* MgRh2Zn2 in P4/mbm: HSE06 computed bandgap 0.00 eV
* Ta5W in Cmmm, (010)-oriented surface, film 20.8 angstroms in thickness: HSE06 computed bandgap 0.00 eV
* CdCl2-type nickel(IV) oxide, free-standing 2D crystal, 3 monolayers: rVV10 computed bandgap 0.91 eV
* rutile stannic oxide: HSE06 computed bandgap 2.90 eV [experimental value: band gap 3.6 eV (n-type)]
* Na3Ba3AsSb2 in P-62m, (10-10)-oriented surface, film 21.6 angstroms in thickness: HSE06 computed bandgap 1.01 eV
* Mg2SnSiAs4 in I-4, (100)-oriented surface, film 9.0 angstroms in thickness: r2SCAN computed bandgap 1.26 eV
* dicopper tin trisulfide, (010)-oriented slab, ~11 Å thick, indexed on the ordered crystal's axes, outermost S replaced by Te: MS0 computed bandgap 0.00 eV
* ScZnIn2 in Cmcm, (001)-oriented surface, film 7.4 angstroms in thickness: mBEEF computed bandgap 0.00 eV
* CuAg3Zn2Sn2S8 in P1: r2SCAN computed bandgap 0.29 eV
* perovskite gadolinium orthochromite, (100)-oriented surface, film 11.0 angstroms in thickness: PBEsol (remark: not the ground state) computed bandgap 0.42 eV [experimental value: GdCrO3 (Pnma): optical gap 3.21 eV (from a Tauc plot for a direct gap, at an unstated temperature, by diffuse reflectance, on a powder)]
* Bi2Ge2O7 in C2/m: r²SCAN+D3(BJ) computed bandgap 2.46 eV
* IrNiO4, (010) film, about 12 Å thick ({110} on the underlying tetragonal axes), with N for the outermost O: HSE06 computed bandgap 0.00 eV
* HfSbTe4 in C2/m: HSE03 computed bandgap 0.00 eV
* BaSrRhO3 in C2/m: HSE12s computed bandgap 0.00 eV
* Co2Pt4Ni3 in C2/m, (100) surface, 12.2 Å film: HISS computed bandgap 0.00 eV
* CsLi3TaNb3S12 in R-3: PBEsol computed bandgap 0.00 eV
* HgMg3Te4 in Cm: HSEsol computed bandgap 1.41 eV
* Ca3ZnAl3Ge2 in P-62m, (10-10)-oriented surface, film 6.0 angstroms in thickness: HISS computed bandgap 0.00 eV
* Zr4MnRh3 in P4/mmm, (110)-oriented surface, film 4.6 angstroms in thickness: HSE06 computed bandgap 0.00 eV
* BaSr2Pd in Cmcm, (001) surface, 10.4 Å film: PBEsol computed bandgap 0.00 eV
* Ti5VGa6 in Immm, (001) surface, 17.5 Å film: HSE06 computed bandgap 0.00 eV
* Ni4Au2Si7 in C2/m, (001) surface, 14.9 Å film: HSE06 computed bandgap 0.00 eV
* Cd3S2Te in P3m1: HISS+SOC computed bandgap 0.75 eV
* LaTi2Rh2 in I4/mmm, (100)-oriented surface, film 4.3 angstroms in thickness: HSE06 computed bandgap 0.00 eV